Ti2HfBi [#123] by DFT-r2SCAN -> lowest optical phonon at the zone centre (negative if imaginary) 100.0 cm⁻¹
ordered PdGe0.2Si0.8 [#123] by DFT-PBEsol -> lowest optical phonon at the zone centre (negative if imaginary) 23.29 cm⁻¹
Fe2Co [#164], +3% isotropic strain within the (0001) plane by DFT (LDA) -> density of states within about 0.2 eV of the Fermi level 0.564 states/eV per atom, spin polarisation near the Fermi level -31.31 %, largest spin moment on one atom 2.646 μB
ScNbMoGa [Cmm2] by HSE03 -> density of states within about 0.4 eV of the Fermi level 0.544 states/eV per atom
NaLiBF5 [#15] by vdW-DF-cx (remark: doubtful: the cell and its end members may not have kept one structure) -> energy of mixing from Li2BF5 and Na2BF5 in the I41/amd structure -4.245 meV/atom
Mg2Zn2Se3Te [#8] by DFT-r2SCAN -> density 4.340 g/cm³, mean distance to the nearest neighbour 2.508 Å, lattice constant a 13.90 Å, lattice constant b 4.195 Å, lattice constant c 7.252 Å, β of the conventional cell 100.1 °
Si [C2/m], -1% uniaxial strain along [100] by SCC-DFTB (tight binding) -> volume 21.1 Å³ per atom [measured: unstrained Si (Fd-3m): volume 20.02 Å³/atom (diffraction)]
beta-AuSe, ε_[001] = +1%, uniaxial by HSE06+D3(BJ) -> volume 22.2 Å³ per atom [measured: unstrained AuSe (C2/m): volume 23.02 Å³/atom (diffraction)]